{"compound": "Ho3GaS6", "space_group": "Cmc21, no. 36", "experiment": "band gap = 3.03 eV (powder, optical absorption edge)", "method": "HSE06 hybrid DFT", "remark": "4f levels left out", "theoretical band gap E_g [eV]": 3.04}
{"compound": "Bi3GeS6", "space_group": "Cmc21, no. 36", "method": "HSE06 hybrid DFT", "theoretical band gap E_g [eV]": 0.00}